DFT results

formula	space group	case	theory	remark	result	measured
Ir₃Fe	P6₃/mmc	-	PET-OMat-S (machine-learned potential)	not the ground state	volume 13.9 Å³ per atom	-
HfTaGe	P4/nmm	at 7.5 GPa	LDA	-	volume 16.8 Å³ per atom	-
BiInO₃	Pna2₁	biaxially strained by +1.5% in the (100) plane	r²SCAN	-	volume 14.4 Å³ per atom	unstrained BiInO3 (Pna21): volume 13.99 Å³/atom (diffraction)
MnB4	Pnnm	+0.75% uniaxial strain along [001]	MACE-MPA-0 (machine-learned potential)	-	volume 7.3 Å³ per atom	unstrained MnB4 (C2/m): volume 7.33 Å³/atom (diffraction)
CoNi₅	P4/mmm	biaxially strained by +1.5% in the (001) plane	AM05	-	magnetic moment 0.79 μB per atom	-
ordered Sn₃.₅Ge₂.₅C	Cm	-	PET-MAD-S 1.6 (machine-learned potential)	-	shear modulus (Hill average) 28.79 GPa; Young's modulus (Hill average) 74.28 GPa; Poisson's ratio (Hill average) 0.290; longitudinal speed of sound in a polycrystal 4.074 km/s; transverse speed of sound in a polycrystal 2.215 km/s; elastic Debye temperature 252.9 K	-
CdGaPSe	R3m	-	PET-OMat-S (machine-learned potential)	without LO-TO splitting	highest zone-center phonon 307 cm⁻¹	-
Se2S	P21	at 2 GPa	GLLB-SC	-	electron effective mass 0.37 electron masses	-
K2HgCl4	C2/m	-	GGA-PBEsol	-	elastic Debye temperature 168.7 K	-
SrPbZn₂O₂S₂	P3m1	+1.2% strain applied along the [11-20] axis	r2SCAN+rVV10	-	lattice constant a 3.857 Å; lattice constant c 11.80 Å; density 5.653 g/cm³; mean distance to the nearest neighbour 2.147 Å; shortest distance from O to its first shell of neighbours 1.903 Å; longest distance from O to its first shell of neighbours 1.920 Å	-
VTi₃S₄Te₄	P3m1	-	rVV10	-	volume 23.7 Å³ per atom	-
MgY2Ni9	R3m	-0.75% biaxial strain in the (10-10) plane	HSE	-	calculated band gap 0.00 eV	-
ordered HgSn₀.₅Si₀.₅As₂	I-42m	-	PET-OMat-S (machine-learned potential)	-	shear modulus (Hill average) 20.75 GPa; Young's modulus (Hill average) 55.04 GPa; elastic constant C11 70.60 GPa; elastic constant C12 44.30 GPa; elastic constant C13 42.97 GPa; elastic constant C33 73.94 GPa	-
ordered Cd₀.₅Zn₀.₅Pd	Fm-3m	-	LDA	without LO-TO splitting	highest zone-center phonon 203 cm⁻¹	-
Fe₄CoNi₃	P4mm	biaxially strained by +1% in the (100) plane	MACE-MPA-0 (machine-learned potential)	-	energy relative to the unstrained cell 2.647 meV/atom; mean in-plane stress, positive in tension 3.650 GPa	-
Cr3Pd	Pm-3n	-	LDA	-	volume 11.8 Å³ per atom	-